First-principles data

r2SCAN gives trigonal MgZnSe₂ in P3m1, trigonal a lattice parameter a of 4.097 Å and a lattice constant c of 20.17 Å.

r2SCAN gives an indium-on-mercury substitution (In_{Hg}) (site 1 of 2) in orthorhombic CdHg₃Te₄ in Amm2, orthorhombic (1 of 12 replaced) a lattice parameter a of 4.704 Å, a cell parameter along the b axis of 9.260 Å, a lattice constant c of 13.16 Å, a ⟨dNN⟩ (dopant site, 4-fold coordination) of 2.856 Å and a change in cell volume per atom of 1.032 %.

r2SCAN gives a hafnium-on-magnesium substitution (Hf_{Mg}) in chalcopyrite MgGeP₂ (1 of 8 replaced) a lattice parameter a of 5.761 Å, a lattice constant c of 10.71 Å, a ⟨dNN⟩ (dopant site, 4-fold coordination) of 2.515 Å and a change in cell volume per atom of 0.767 %.

r2SCAN gives Mn substituting for Ni in Fe2NiZnN in P4/mmm (16.7% Mn) a lattice parameter a of 3.773 Å, a lattice constant c of 3.839 Å, a ⟨dNN⟩ (dopant site, 2-fold coordination) of 2.003 Å and a change in cell volume per atom of 1.075 %.

r2SCAN gives hexagonal CoCuIn₂ in P6/mmm, hexagonal a lattice parameter a of 5.248 Å and a lattice constant c of 9.027 Å.

r2SCAN gives Cd substituting for In in TlCu2InCl6 in R-3 (1 in 4) a lattice parameter a of 6.691 Å, a lattice constant c of 21.55 Å, a ⟨dNN⟩ (dopant site, 6-fold coordination) of 2.623 Å and a change in cell volume per atom of 0.512 %.

PBEsol gives Mo2CrRuN4 in P-3m1 a lattice parameter a of 2.811 Å, a lattice constant c of 10.89 Å, a mass per unit volume of 8.930 g/cm3, a mean nearest-neighbor separation of 2.093 Å and a separation of the closest pair of atoms of 2.054 Å.

r2SCAN predicts that Al substituting for In (site 3 of 5) in Au4In5Sn3 in Cm (1 in 15) has a lattice parameter a of 8.066 Å, a cell parameter along the b axis of 4.669 Å, a lattice constant c of 15.52 Å, a ⟨dNN⟩ (dopant site, 4-fold coordination) of 2.686 Å and a change in cell volume per atom of -1.051 %.

r2SCAN gives orthorhombic La₂Ni₉Si in Cmmm, orthorhombic a lattice parameter a of 5.081 Å, a cell parameter along the b axis of 8.369 Å and a lattice constant c of 7.895 Å.

r2SCAN predicts that an yttrium-on-tellurium substitution (Y_{Te}) in β-TeO₃ (1 of 8 replaced) has a lattice parameter a of 4.962 Å, a lattice constant c of 13.51 Å, a ⟨dNN⟩ (dopant site, 6-fold coordination) of 2.196 Å and a change in cell volume per atom of 4.019 %.

r2SCAN predicts that monoclinic Mg₂PdAu₆ in C2/m, monoclinic has a lattice parameter a of 12.56 Å, a cell parameter along the b axis of 3.933 Å, a lattice constant c of 6.554 Å, a mass per unit volume of 14.49 g/cm3, a mean nearest-neighbor separation of 2.791 Å and a lattice parameter β (conventional cell) of 108.7 °.

r2SCAN predicts that tetragonal Ta₃Cd₂ in I4/mmm, tetragonal has a lattice parameter a of 3.391 Å, a lattice constant c of 16.70 Å, a mass per unit volume of 13.27 g/cm3, a mean nearest-neighbor separation of 2.855 Å and an average distance from Ta to its 8 nearest neighbors of 2.858 Å.

PBEsol predicts that a thin film exposing the (101̄0) face of Zr₃C₂N (roughly 8 Å in thickness, corresponding to a {211} face of the cubic parent) has a lattice parameter a of 3.278 Å, a cell parameter along the b axis of 8.025 Å, a mean nearest-neighbor separation of 2.170 Å and a vertical height h between the lowest and highest atoms of 7.140 Å.

r2SCAN predicts that an indium-on-aluminum substitution (In_{Al}) in orthorhombic Y₄AlS₃ in Cmmm, orthorhombic (1 of 4 replaced) has a lattice parameter a of 8.185 Å, a cell parameter along the b axis of 11.43 Å, a lattice constant c of 3.912 Å, a ⟨dNN⟩ (dopant site, 6-fold coordination) of 2.928 Å and a change in cell volume per atom of 0.719 %.

r2SCAN+D3(BJ) predicts that a selenium-on-tellurium substitution (Se_{Te}) (5-fold site) in monoclinic TaCoTe₂ in P2₁/c, monoclinic (1 of 16 replaced) has a lattice parameter a of 8.155 Å, a cell parameter along the b axis of 6.250 Å, a lattice constant c of 7.712 Å, a ⟨dNN⟩ (dopant site, 5-fold coordination) of 2.592 Å and a change in cell volume per atom of -0.614 %.

r2SCAN predicts that orthorhombic Cd₈STe₇ in Amm2, orthorhombic has a lattice parameter a of 9.162 Å, a cell parameter along the b axis of 9.159 Å and a lattice constant c of 12.91 Å.

r2SCAN gives trigonal VTiTaC₃ in P3m1, trigonal a lattice parameter a of 3.067 Å and a lattice constant c of 7.425 Å.

HSE06 predicts that K4BeP2 in R-3m has a lattice parameter a of 5.579 Å, a lattice constant c of 25.17 Å, a mass per unit volume of 1.669 g/cm3, a mean nearest-neighbor separation of 2.737 Å and a separation of the closest pair of atoms of 1.985 Å. Experiment gives K4BeP2 (R-3m) a = 5.588, c = 25.132 Å (structure determination).

r2SCAN predicts that Ra substituting for K in K2Te3 in Pnma (1 in 16) has a lattice parameter a of 16.27 Å, a cell parameter along the b axis of 10.13 Å, a lattice constant c of 4.763 Å, a ⟨dNN⟩ (dopant site, 8-fold coordination) of 3.684 Å and a change in cell volume per atom of 0.980 %.

HSE06 predicts that an antimony-on-bismuth substitution (Sb_{Bi}) in monoclinic Bi₂Se₃O₁₀ in C2/c, monoclinic (1 of 4 replaced) has a lattice parameter a of 16.36 Å, a cell parameter along the b axis of 7.703 Å, a lattice constant c of 8.137 Å, a ⟨dNN⟩ (dopant site, 7-fold coordination) of 2.503 Å and a change in cell volume per atom of 0.465 %.

r2SCAN predicts that CsRh2As2 in I4/mmm has a lattice parameter a of 4.018 Å, a lattice constant c of 14.89 Å, a mass per unit volume of 6.748 g/cm3, a mean nearest-neighbor separation of 2.680 Å and a separation of the closest pair of atoms of 2.426 Å.

r2SCAN predicts that HfZr2N in R-3m has a lattice parameter a of 3.237 Å and a lattice constant c of 23.63 Å.

rVV10 predicts that triclinic Zr₂Pd₃Te₁₀ in P1̄, triclinic has a lattice parameter a of 4.060 Å, a cell parameter along the b axis of 9.042 Å and a lattice constant c of 12.30 Å.

r2SCAN gives a bismuth-on-silicon substitution (Bi_{Si}) (site 3 of 6) in monoclinic Sn₃GeSi₆ in Cm, monoclinic (1 of 18 replaced) a lattice parameter a of 7.202 Å, a cell parameter along the b axis of 4.160 Å, a lattice constant c of 16.99 Å, a ⟨dNN⟩ (dopant site, 4-fold coordination) of 2.816 Å and a change in cell volume per atom of 2.718 %.